{"compound": "PbSSnTe(010) surface", "space_group": "No. 11", "system": "slab thickness = 6.5 Å", "method": "HSE06", "calculated bandgap [eV]": 0.90}
{"compound": "2H-S₂W", "space_group": "No. 194", "method": "r²SCAN+D3(BJ)", "hole effective mass mh* harmonically averaged over directions [m_0]": 0.641, "experiment": "S2W (single layer, P63/mmc): hole mass = 0.4 m_e (monolayer, film, 110 K, ARPES)"}
{"compound": "Au₅Ni(100) surface", "space_group": "No. 12", "system": "slab thickness = 17.5 Å", "method": "r2SCAN", "γ_surf [J/m2]": 1.00}
{"compound": "PtSe₈Sn₂Ta", "space_group": "No. 6", "system": "free-standing 2D crystal, 1L nanosheet", "method": "r²SCAN+D3(BJ)", "average DOS within approximately ±0.2 eV of the Fermi level [states/eV per atom]": 0.251}